DFT results

PBEsol run on W finished: volume = 15.7 Å³/atom; vs experimental value: volume = 15.85 Å³/atom (diffraction)
Stillinger-Weber (force field) run on trigonal ordered HgS₀.₅Te₀.₅ (P3m1) finished: volume = 29.0 Å³/atom